| crystal | space group | case | method | remark | result | expt. |
|---|---|---|---|---|---|---|
| SnBiSbS4 | #160 | - | PET-MAD-S 1.6 (machine-learned potential) | doubtful: it includes the strain energy of another functional's geometry | energy of formation -0.35 eV per atom | - |
| lithium copper hydride (LiCuH2) | #122 | - | DFT-PBE | doubtful | hole mass (harmonic mean over directions) 0.869 m_e | - |
| BaSrHfTiO6 | #216 | - | MACE-MPA-0 (machine-learned potential) | - | volume 13.6 Å³ per atom | - |
| GaAl2As2Sb | #156 | - | vdW-DF-cx | - | energy of formation -0.30 eV per atom | - |
| HfZrCl8 | P2 | +2.25% shear strain between [100] and [010] | PBE+D3(BJ) | - | calculated smallest direct gap 3.583 eV | - |
| molybdenum rhenium sulfide (Mo3ReS8) | #25 | +0.5% uniaxial strain along [001] | PBE+D3(BJ) | - | volume 17.2 Å³ per atom | - |
| W3MoSSe7 | #156 | -1% biaxial strain in the (0001) plane | rev-vdW-DF2 | - | hole mass (harmonic mean over directions) 1.142 m_e; energy relative to the unstrained cell 3.082 meV/atom; mean in-plane stress, positive in tension -2.381 GPa | - |
| potassium lutetium sulfide (KLuS2) | #166 | at 2 GPa | DFT-PBE | - | lattice constant a 3.927 Å; lattice constant c 21.73 Å; density 4.777 g/cm³; mean distance to the nearest neighbour 2.806 Å; shortest distance from Lu to its first shell of neighbours 2.698 Å; longest distance from Lu to its first shell of neighbours 2.698 Å | KLuS2 (R-3m) at ambient pressure: a = 3.949 Å (X-ray diffraction) |